LaScHf2O7 [Immm], C2 ordered phase, 67% dissimilar pairs by revPBE (remark: doubtful: the cells may differ in a second way, such as a distortion that only some of them made, so their differences needn't come from the stated change) => mean electron mass 4.39 m_e
EuNi2As2 [I4/mmm], ε_biax = +0.8% in the (001) plane by DFT (PBE) => volume 17.2 Å³/atom
Cu2Co2AsSb [P4mm], +1.5% uniaxial strain along [110], other dimensions held by DFT (PBEsol) => calculated band gap 0.00 eV
ordered RbBr0.5I0.5 [P4/mmm] by DFT (PBEsol) => static permittivity 6.2
NaCuO [I4/mmm] by PBE+D3(BJ) (remark: doubtful: it includes the strain energy of another functional's geometry) => energy of formation -0.97 eV/atom
InPS4 [I-4], -1% biaxial strain in the (001) plane by PBE0@PBE => calculated smallest direct gap 4.260 eV; vs measured: unstrained InPS4 (I-4): band gap = 3.44 eV
ZrW3Si4 [Pmm2], in the unit cell of ZrTi3Si4 by DFT (LDA) => density of states within about 0.2 eV of the Fermi level 0.703 states/eV per atom
Sc4YN5 [R-3m] by DFT (PBE) => energy of formation -1.85 eV/atom
HfMo5N6 [C2/m] by PBEsol+SOC => density of states within about 0.4 eV of the Fermi level 0.374 states/eV per atom
BeSiCTe, freestanding sheet by RPBE+D3+SOC => energy of formation 0.67 eV/atom
Mg6HgS7 [R-3m] by DFT (PBE) => energy of formation -1.20 eV/atom
ordered Al0.5Ga1.5O3 [R3], ε_biax = -1.5% in the (0001) plane by DFT (PBE) => volume 9.6 Å³/atom
rock salt magnesium monosulfide [Fm-3m], ε_biax = -2% in the (001) plane by DFT (PBEsol) => lowest optical phonon at the zone centre (negative if imaginary) 210.0 cm⁻¹, mean electronic relative permittivity 5.540, long-wavelength refractive index (mean over directions) 2.354, birefringence (extraordinary less ordinary index) 0.017; vs measured: unstrained MgS (Fm-3m): refractive index = 2.271 (at 589 nm, 298 K); unstrained MgS (rock salt, Fm-3m): electronic permittivity = 5.1
TiPt2S2Se4, freestanding sheet, -1% uniaxial strain along the shortest lattice vector by DFT (PBEsol) => mean electron mass 0.72 m_e
Nb2Cu [P4/mmm], in the unit cell of Ga2Cu by DFT (PBEsol) => elastic constant C13 204.5 GPa, elastic constant C33 280.1 GPa, elastic constant C44 32.11 GPa, Poisson's ratio (Hill average) 0.415, longitudinal speed of sound in a polycrystal 5.675 km/s, transverse speed of sound in a polycrystal 2.158 km/s
HfWN2 [P-6m2], ε_biax = -2.4% in the (0001) plane by DFT (PBE) => lattice constant a 2.894 Å, lattice constant c 5.863 Å, density 15.24 g/cm³, mean distance to the nearest neighbour 2.177 Å, shortest distance from W to its first shell of neighbours 2.128 Å, longest distance from W to its first shell of neighbours 2.128 Å
Al3RhN [Pm-3m], in the unit cell of Fe3RhN by PET-OMat-S (machine-learned potential) => longitudinal speed of sound in a polycrystal 7.564 km/s, transverse speed of sound in a polycrystal 3.419 km/s, elastic Debye temperature 512.2 K
ordered Ta0.5Nb0.5Co3 [P-6m2] by PET-OMat-S (machine-learned potential) => volume 12.0 Å³/atom
fluorite-type cobalt disilicide [Fm-3m], under +4.5% shear between [001] and [110] by DFT (LDA) => density of states within about 0.2 eV of the Fermi level 0.340 states/eV per atom, mean Fermi velocity 7.370 10⁵ m/s, energy relative to the unstrained cell 7.749 meV/atom, shear stress 4.402 GPa
GaTaSi2 [R3m], under 8 GPa pressure by DFT (r2SCAN) => density of states within about 0.2 eV of the Fermi level 0.496 states/eV per atom, mean Fermi velocity 4.173 10⁵ m/s
SnSiO4 [Fmmm] by DFT (PBE) (remark: doubtful) => hole mass (harmonic mean over directions) 1.592 m_e
Pd3Bi2CuSn2 [Pmm2] by DFT (r2SCAN) => density of states within about 0.2 eV of the Fermi level 0.430 states/eV per atom
ScGaAl2N4 [Pm] by PW91 (remark: doubtful) => hole mass (harmonic mean over directions) 1.528 m_e
P2S3 (diphosphorus trisulfide) [Pnma] by PBE+D3(BJ) => hole mass (harmonic mean over directions) 0.594 m_e
ordered AlP0.75As0.25 [I-42m], ε_biax = +1% in the (001) plane by rSCAN => volume 21.3 Å³/atom
TiPt3Si4 [Pm] by DFT (PBE) => shortest distance from Pt to its first shell of neighbours 2.420 Å, longest distance from Pt to its first shell of neighbours 3.084 Å
W3Ge2Si4 [Cm] by DFT (PBEsol) => density of states within about 0.2 eV of the Fermi level 0.123 states/eV per atom
NaY2FeO6 [R-3], uniaxial strain ε = +1.5% along [0001] by DFT (r2SCAN) => mean electron mass 1.96 m_e
PbHgS2 [R-3m], in the unit cell of CdHgS2 by DFT (LDA) => mean distance to the nearest neighbour 2.655 Å, mean distance from the Pb site to its 6 nearest neighbours 2.761 Å
zinc blende Sn0.5Ge0.5, ε_biax = -3% in the (001) plane by DFT (PBEsol) => density 5.763 g/cm³, mean distance to the nearest neighbour 2.618 Å, shortest distance from Sn to its first shell of neighbours 2.618 Å, longest distance from Sn to its first shell of neighbours 2.618 Å, strain normal to the (001) plane 2.812 %
B2 MgLa [Pm-3m] by DFT (PBEsol) (remark: without LO-TO splitting) => top optical phonon 204 cm-1
La2CdTiO6 [Fm-3m] by DFT (PBEsol) (remark: doubtful) => mean electron mass 0.78 m_e